We ran SCAN on wurtzite ClLi and found that its volume is 20 A^3/atom. In the lab, ClLi (Fm-3m) shows a volume of 17.00 Å³/atom (diffraction).

We ran RPBE on C15 Co$_{2}$Zr (Fd$\bar{3}$m) (lattice fixed to that of ZrCr$_{2}$) and found that its theoretical band gap is 0.0 eV.

We ran r2SCAN on rhombohedral ordered Hf$_{1.5}$Ti$_{1.5}$N$_{2}$ (R32) (at 16 gigapascals) and found that its ΔV/V is -5.943 %.

When hexagonal close-packed Ta is calculated with LDA, the volume is 18 A^3/atom. Measurements on Ta (P-421m) find a volume of 18.44 Å³/atom (295 K, diffraction).

We ran r2SCAN on Sn2SeS (Pmc21) and found that its theoretical band gap is 0.8 eV.

We ran SCAN on trigonal ClSbSn (P3m1) and found that its mean carrier speed at the Fermi energy is 3.157 10⁵ m/s.

We ran MACE-MPA-0 (machine-learned potential) on orthorhombic Ni$_{3}$Sn$_{2}$Zn$_{3}$ (Pmm2) (+2% uniaxial strain parallel to [001]) and found that its volume is 15 A^3/atom.

When tetragonal BaBiLa (I4/mmm) is calculated with PBE+D4, the ΔH$_{f}$ is -0.7 eV atom⁻¹.

We ran PBE on orthorhombic CaFeOS (Cmc2$_{1}$) (biaxially strained by -0.5% in the (001) plane) and found that its volume is 17 A^3/atom. Measurements on unstrained CaFeOS (P63mc) find a volume of 17.29 Å³/atom (293 K, diffraction).

When a sheet of Al2TeSe is calculated with r2SCAN (remark: doubtful), the ionization potential is 5.7 eV.

We ran PET-OMat-S (machine-learned potential) on Sr2SiCO6 (R32) (+3% biaxial strain in the (0001) plane) (remark: without LO-TO splitting) and found that its highest phonon wavenumber at q = 0 (without LO–TO splitting) is 1329 cm⁻¹.

When A7 Sb (at 4 gigapascals) is calculated with PBE, the volume is 29 A^3/atom. Measurements on Sb (R-3m) at ambient pressure find a volume of 29.99 Å³/atom (78 K, diffraction).